| Compound | Symmetry | Case | Method | Remark | Result | expt. |
|---|---|---|---|---|---|---|
| Se | P3121 | - | PBEsol | - | hole effective mass mh* harmonically averaged over directions 0.207 m_0 | hole mass = 1.4 m_e (trigonal, density-of-states) |
| ZnGa2S4 | I-42m | - | rev-vdW-DF2 | - | V/N 21 Å^3/atom | - |
| TaNb2PO10 | Pm | - | HSE06 | - | computed VBM–CBM gap 2.9 eV | - |
| AlW2VO8 | P2/c | - | PBE+U | - | unit-cell parameter a 5.138 Å; cell length b 5.548 Å; lattice parameter c 10.50 Å; conventional-cell β 118.9 degrees | - |
| Cs3FeCo2F9 | P6_3/mmc | - | PBE+U | - | net spin moment 0.7 Bohr magnetons per atom | - |
| CdHgSSe | R3m | - | LDA | - | unit-cell parameter a 4.196 Å; lattice parameter c 20.52 Å; density ρ 6.753 g cm⁻³; avg. NN distance rNN 2.535 Å | - |
| ZrTiMo4N6 | P-3m1 | - | PBEsol | - | ΔEf -1.0 eV/atom | - |
| beta-Si3N4 | P6_3/m | +1.2% equibiaxial strain in (0001) | non-SCC DFTB (tight binding) | - | V/N 11 Å^3/atom | unstrained Si3N4 (P63/m): volume = 10.40 Å³/atom (295 K, diffraction) |
| InTe | R3m | at 1.5 GPa | PBE+D3(BJ) | - | computed Eg (direct) 0.338 eV | InTe (tetragonal TlSe-type, I4/mcm) at ambient pressure: band gap = 0.4 eV (77 K, scanning tunnelling spectroscopy) |
| LaPtInSi2 | Pmm2 | ε_[100] = +1%, uniaxial | PBE | - | maximum first-shell bond length around silicon 2.722 Å; average transverse strain -0.368 % | - |
| EuZn2PAs | P3m1 | [11-20]–[1-100] shear strain: +3.6% | PBE | - | computed VBM–CBM gap 0.0 eV | - |
| BaPbTi2O6 | Amm2 | - | r2SCAN | - | V/N 13 Å^3/atom | - |
| MgCoF5 | C2/c | - | r2SCAN | - | computed band gap on the k-point mesh, which may exceed the true gap (0 if below 0.1 eV) 1.27 eV | - |
| AlCl3 | C2/m | -0.5% uniaxial strain along [010] | GW (G₀W₀@PBE) | - | computed Eg (direct) 7.947 eV | - |
| PtPd2NiGe4 | Pm | - | PET-OMat-S (machine-learned potential) | - | bulk modulus B 127 GPa | - |
| ReMoO6 | P4/mmm | - | MS2 | - | computed VBM–CBM gap 0.0 eV | - |
| Ti4GaC2Bi | P-6m2 | ε_[0001] = -0.75%, uniaxial | PBE | - | unit-cell parameter a 3.191 Å; lattice parameter c 13.51 Å; density ρ 6.886 g cm⁻³; avg. NN distance rNN 2.339 Å; d_min(Ga–first shell) 2.845 Å; maximum first-shell bond length around gallium 3.191 Å | - |
| BaY2CoO5 | Immm | - | SevenNet-0 (machine-learned potential) | - | wavenumber of the lowest-lying optical phonon at the Brillouin zone centre (negative if imaginary) 47.39 1/cm | - |
| Co3NiSi8 | R-3m | - | PBEsol | - | unit-cell parameter a 3.762 Å; lattice parameter c 36.93 Å; density ρ 5.065 g cm⁻³; avg. NN distance rNN 2.283 Å; d_min(Si–first shell) 2.261 Å; maximum first-shell bond length around silicon 2.671 Å | - |
| CoTe | P6_3/mmc | - | MACE-MPA-0 (machine-learned potential) | - | V/N 18 Å^3/atom | - |
| Pb2InNbO6 | Amm2 | - | MACE-MPA-0 (machine-learned potential) | - | V/N 15 Å^3/atom | - |
| ScTaO4 | P-4m2 | - | PBE | doubtful | conduction-band effective mass 0.64 m_0 | - |
| L1₀-ordered AuAg | - | - | SevenNet-l3i5 (machine-learned potential) | without LO-TO splitting | highest optical phonon frequency at Γ 149 1/cm | - |
| cubic perovskite BaSnO3 | - | - | rigid-ion Morse (force field) | - | V/N 14 Å^3/atom | volume = 13.87 Å³/atom (diffraction) |
| Ge5Sn | I-4m2 | ε_[001] = +1.5%, uniaxial | PBE | - | V/N 26 Å^3/atom | - |
| Cs2AgYCl6 | Fm-3m | - | PBE | - | computed VBM–CBM gap 3.7 eV | - |
| La3Si2 | P4/mbm | -0.5% equibiaxial strain in (110) | PBE | - | V/N 28 Å^3/atom | - |
| rock salt ZnO | Fm-3m | (001) plane strained biaxially by +1.6%, remaining dimensions unchanged | GLLB-SC | - | conduction-band effective mass 0.21 m_0 | unstrained ZnO (wurtzite, P63mc): electron mass = 0.27 m_e |
| HfMnP | P4/nmm | - | PET-OMat-S (machine-learned potential) | - | V/N 14 Å^3/atom | - |
| Ba2TiSnO6 | P4/mmm | -1.5% equibiaxial strain in (001) | PET-OMat-S (machine-learned potential) | - | strain energy 5.893 meV atom⁻¹; mean biaxial stress (tension positive) -4.678 GPa | - |
| Ba2H3NO6 | P-62m | - | PBE | - | ΔEf -1.6 eV/atom | - |
| HfZr3Cu2 | P2/m | - | PET-OMat-S (machine-learned potential) | without LO-TO splitting | highest optical phonon frequency at Γ 203 1/cm | - |